Formula, Space group, System, experimental value, Functional, Remark, Result
Ge7Sn, P3m1, -, "Ge7Sn (alloy, Fd-3m): band gap 0.49 eV (film, 4 K, photoluminescence peak)", HSE03, -, calculated band gap 0.0 eV
Mo, -, -, "bulk modulus 273 GPa (bcc, powder, 300 K, synchrotron XRD in diamond anvil cell)", r2SCAN meta-GGA, -, bulk modulus K 274 GPa
Ti4CN3, Pm-3m, -, -, r2SCAN meta-GGA, -, average volume per atom 10 Å³/atom
Mo3Mn3Pt2, P-6m2, +1.6% uniaxial strain along [1-100], -, PET-MAD-S 1.6 (machine-learned potential), -, average volume per atom 14 Å³/atom
HfRuPdSi2, I-4m2, -, -, PET-OMat-S (machine-learned potential), -, lowest ω_opt(Γ) (< 0 if imaginary) 78.61 1/cm
BiPtY, F-43m, -, -, CHGNet 0.3.0 (machine-learned potential), -, lowest ω_opt(Γ) (< 0 if imaginary) 72.86 1/cm
Cu4ICl3, P-43m, -3% biaxial strain in the (111) plane, -, MACE-MPA-0 (machine-learned potential), -, average volume per atom 21 Å³/atom
WSeS, -, "2D sheet, +1.5% uniaxial strain along a shortest lattice vector", -, HSE06@PBE, -, calculated band gap 2.1 eV
C15 V2Ta, Fd-3m, -0.75% uniaxial strain along [001], -, DFT (PBE), -, ρ 10.33 g/cm3; mean nearest-neighbor separation 2.661 angstrom; shortest Ta nearest-neighbour distance 2.944 angstrom; first-shell Ta bond distance (max.) 3.091 angstrom; avg. transverse strain ε_T 0.301 %
ZnGaInO4, R3m, +0.75% biaxial strain in the (0001) plane, -, DFT (PBE), -, average volume per atom 12 Å³/atom
GeSi2O6, C222, +2% biaxial strain in the (010) plane, -, HSE06@PBE, -, calculated min. direct gap 6.501 eV
NbSnSr2O6, Pmm2, -, -, SevenNet-0 (machine-learned potential), doubtful, lowest ω_opt(Γ) (< 0 if imaginary) 36.80 1/cm
Mo2W2S3Se5, Pm, "+2.4% biaxial strain in the (001) plane, other dimensions held", -, GFN1-xTB (tight binding), -, CBM effective mass 0.77 m₀
Zn4S2SeTe, P3m1, P3m1 order with 20% unlike pairs, -, DFT (PBEsol), -, lattice parameter along the a axis 3.957 angstrom; c 13.01 angstrom; ρ 5.010 g/cm3; mean nearest-neighbor separation 2.383 angstrom
SnCdMg3SiO8, R3m, -, -, vdW-DF2, -, CBM effective mass 0.27 m₀
PbTiCa2O6, P4/mmm, -, -, MACE-MPA-0 (machine-learned potential), without LO-TO splitting, highest-frequency Γ mode without LO–TO splitting 773 1/cm
Zr2HfO6, I4/mmm, at 1.5 GPa, -, DFT (PBE), -, lattice parameter along the a axis 3.604 angstrom; c 15.29 angstrom; ρ 7.642 g/cm3; mean nearest-neighbor separation 2.204 angstrom; shortest O nearest-neighbour distance 2.200 angstrom; first-shell O bond distance (max.) 2.211 angstrom
GaScO3, R3c, -, -, DFT (PBEsol), -, average volume per atom 11 Å³/atom
B1 LiCl, -, +4.5% biaxial strain in the (110) plane, "unstrained LiCl (rock-salt, Fm-3m): band gap 9.5 eV (approximate)", B3LYP+D3(BJ), -, calculated min. direct gap 7.763 eV
CdTe, -, -, "hole mass 0.72 m_e, melting point 1098 °C (cubic)", r2SCAN meta-GGA, -, directionally averaged hole effective mass (harmonic mean) 0.206 m₀; m.p. 1289 K
NbTa2Ti3C6, P3m1, +1.6% biaxial strain in the (0001) plane, -, PET-MAD-S 1.6 (machine-learned potential), -, total energy per atom referenced to zero strain 7.910 meV/atom; mean in-plane stress σ_∥ (positive = tensile) 7.363 GPa
TaNbW2Se8, Pmm2, -3.6% biaxial strain in the (010) plane, -, DFT-LDA, -, N(E) within ~0.4 eV of E_F 0.406 states/eV per atom
AlSc3B2N6, Amm2, on the lattice of Ga3AlB2N6, -, rev-vdW-DF2, -, mean nearest-neighbor separation 1.668 angstrom; mean bond length between the Sc site and its 3 nearest neighbours 1.737 angstrom
PbSiGe2, R3m, -, -, DFT (PBEsol), -, N(E) within ~0.2 eV of E_F 0.144 states/eV per atom